Calculated properties

Compound	Space group	System	Theory	V/N [Å3/atom]	lab value
Sr4Ni3PdIn4	Pm	+2% biaxial strain in the (010) plane	SevenNet-l3i5 (machine-learned potential)	24.7	-
Ba$_{2}$ZnS$_{3}$	Pnma	-	DFT (PBEsol)	25.7	volume 26.74 Å³/atom (diffraction)
Ca2HfBiO6 (calcium hafnium bismuth oxide)	C2/m	-	DFT (r2SCAN)	13.8	-
Cu2GaAlS4	I-4	-3% uniaxial strain along [110]	SevenNet-0+D3(BJ) (machine-learned potential)	18.0	-
In$_{4}$AsP$_{3}$S$_{8}$Se$_{8}$	C2	-	DFT (r2SCAN)	27.3	-
MgHg2ZnTe4	P-4m2	-	PET-MAD-S 1.6+D3(BJ) (machine-learned potential)	32.6	-
Ni$_{2}$AgIr$_{4}$	Imm2	-	DFT (PBEsol)	13.5	-
AgCuHgSnSe$_{4}$	C2	-	DFT (LDA)	25.5	-
V2Pd3Au3	Fmmm	-	OFR2	15.4	-
CaMn$_{2}$P$_{2}$	I4/mmm	+1% equibiaxial strain in (001)	MACE-MPA-0 (machine-learned potential)	15.0	-
RuCo$_{3}$Ag	R3m	2 GPa	PET-OMat-S (machine-learned potential)	12.9	-
HfSn3S6Se2	P3m1	-3% biaxial strain in the (10-10) plane	rev-vdW-DF2	22.6	-
chlorogermane	Cmc2$_{1}$	1 GPa	rVV10	14.4	-
CsRbNa$_{2}$Cd$_{2}$O$_{4}$	C2	-1.2% equibiaxial strain in (001)	DFT (PBEsol)	18.2	-
RhNiCu$_{5}$	Cm	-	PET-OMat-S (machine-learned potential)	12.0	-
SrMnWO$_{6}$	P312	-	MACE-MPA-0+D3(BJ) (machine-learned potential)	13.7	-